Calculated properties

r2SCAN run on ZrTiAs (I4/mmm), at 15 GPa finished: volume = 16.2 Å³ per atom
LDA run on Cu2CrS4 (P-42m), +1% biaxial strain in the (001) plane finished: volume = 18.8 Å³ per atom
HSEsol run on Pd1 Pt1 Zn1 Zr1 (Imm2, no. 44) finished: volume = 16.0 Å³ per atom
vdW-DF-cx run on Ag1 In1 Sn1 Zr1 (Pmmm, no. 47) finished: volume = 20.5 Å³ per atom
AM05 run on Ag2 K1 O4 Rb1 (Amm2, no. 38), at 5 GPa finished: volume = 16.8 Å³ per atom
PBEsol run on Cu2 Nb1 Si4 Zr1 (P4mm, no. 99) finished: volume = 14.4 Å³ per atom
r2SCAN run on NaSr2AcSe4 (P2/m) finished: volume = 30.7 Å³ per atom
SG4 run on Ga1 N3 Sc2 (Immm, no. 71), +2.4% biaxial strain in the (001) plane finished: volume = 11.0 Å³ per atom
MACE-MPA-0 (machine-learned potential) run on Ca3AlO (Pm-3m), +0.5% uniaxial strain along [110] finished: volume = 23.0 Å³ per atom
SCAN run on Ag1 La1 Mg4 (P4/mmm, no. 123) finished: volume = 23.2 Å³ per atom
r2SCANh run on BaSiSe3 (C2/m) finished: volume = 29.1 Å³ per atom
r2SCAN run on Ba1 Ca2 Eu5 Mg4 (I4/mmm, no. 139) finished: volume = 38.0 Å³ per atom
EAM (force field) run on Ru (Fmm2, no. 42) finished: volume = 13.4 Å³ per atom; vs experiment: Ru (P63/mmc): volume = 13.57 Å³/atom (diffraction)
PBEsol run on Cu1 Pd1 Si2 (P4/mmm, no. 123) finished: volume = 13.2 Å³ per atom
r2SCAN+SOC run on LaAu2Zn3 (P6/mmm) finished: volume = 19.1 Å³ per atom
HSE12s run on Ca1 Cu2 Zn2 (I4/mmm, no. 139) finished: volume = 18.5 Å³ per atom
MACE-MPA-0+D3(BJ) (machine-learned potential) run on Nb1 Rb2 S6 Ta1 (Imm2, no. 44) (remark: doubtful: it relaxed to a cell whose proportions differ from the given one's by over 8%) finished: volume = 27.3 Å³ per atom
r2SCAN run on Ge4 O9 Zn1 (C2, no. 5) finished: volume = 11.5 Å³ per atom
r2SCAN+rVV10 run on Ag1 Fe1 Sb1 (P4/nmm, no. 129) finished: volume = 18.4 Å³ per atom
SOGGA11 run on Pd3 Pt6 Sc1 Y2 (C2/m, no. 12), -1.5% biaxial strain in the (010) plane finished: volume = 16.5 Å³ per atom
PET-OMat-S (machine-learned potential) run on Cu2 Rh1 (Fd-3m, no. 227) finished: volume = 12.6 Å³ per atom
HSE03+SOC run on C1 Hf1 Sb1 Ti1 (P-6m2, no. 187) finished: volume = 16.0 Å³ per atom
r2SCAN+D3(BJ) run on IBr3 (P-1), at 2 GPa finished: volume = 31.0 Å³ per atom
HSE06 run on AgCuCdSnSeS3 (P1), +3% biaxial strain in the (010) plane finished: volume = 24.5 Å³ per atom